Simulation summary

| crystal | symmetry | case | method | remark | result | experimental value |
|---|---|---|---|---|---|---|
| h-ScRuSi | - | - | GGA-PBEsol | - | calculated band-gap energy 0.00 eV | ScRuSi (Pnma): band gap = 0 eV (a metal, no gap) |
| Rh6SnSb | Fm-3m | neutral Sn vacancy, 32-atom cell, from the pure elements | MACE-MPA-0 (machine-learned potential) | - | formation energy 3.40 eV | - |
| rhombohedral Y-Pd-Ag-Ga compound Y₄PdAg₂Ga | No. 166 | - | HSE | - | DOS within ~0.2 eV of E_F 0.571 states/eV per atom | - |
| rhombohedral GaAl₂B₂As₅ | No. 160 | (11-20) surface plane, slab thickness = 3.8 Å | rev-vdW-DF2 | doubtful: it includes the strain energy of another functional's geometry | specific surface energy 0.58 J m⁻² | - |
| monoclinic lanthanum silver gold oxide (La₆AgAuO₁₂) | No. 12 | - | PBEsol+D3(BJ) | - | effective mass of electrons 1.88 m0 | - |
| orthorhombic Ti-Nb compound TiNb₅ | No. 65 | (100) surface plane, slab thickness = 4.6 Å | r²SCAN+SOC | - | DOS within ~0.2 eV of E_F 1.383 states/eV per atom | - |
| Zr4PdAg | P4/mmm | - | r²SCAN+SOC | doubtful: it includes the strain energy of another functional's geometry | formation energy from the elements -0.31 eV/atom | - |
| rhombohedral Co-Ni-Cu compound Co₄NiCu₂ | No. 160 | - | r²SCAN | - | lattice parameter a 2.471 angstrom; unit cell dimension c 43.51 angstrom | - |
| orthorhombic cesium rubidium gold phosphide (CsRbAuP) | No. 40 | (010) surface plane, slab thickness = 19.0 Å | PET-MAD-S 1.6 (machine-learned potential) | - | specific surface energy 0.43 J m⁻² | - |
| SrMgBiI | R-3m | sheet, 2 layers | rVV10 | - | energy of cleavage 0.23 J m⁻² | - |
| Au4Cu5Zn | C2/m | (010) surface, 7.7 Å film | r²SCAN | - | mean NN distance 2.609 angstrom; height difference between the highest and lowest nuclei in the film 5.957 angstrom; shortest nearest-neighbor distance 2.576 angstrom | - |
| monoclinic AgIBr₂ | No. 12 | (100) surface plane, slab thickness = 14.7 Å | GGA-PBEsol | - | conduction band minimum below the vacuum level 5.17 eV | - |
| Hf2ZrCo3 | P4/mmm | (110) surface, 6.6 Å film | GGA-PBEsol | - | specific surface energy 1.86 J m⁻² | - |
| tetragonal strontium palladium arsenide (Sr₂Pd₄As₃) | No. 119 | (100) surface plane, slab thickness = 8.5 Å | r²SCAN+D3(BJ)-ATM | - | specific surface energy 1.26 J m⁻² | - |
| monoclinic Mg-Pt-Au compound Mg₆Pt₅Au | No. 10 | - | r²SCAN | - | DOS within ~0.4 eV of E_F 0.227 states/eV per atom | - |
| cubic barium tin titanium oxide (Ba₂SnTiO₆) | No. 225 | - | LDA | doubtful | m_h* (harmonic average over directions) 1.037 m0 | - |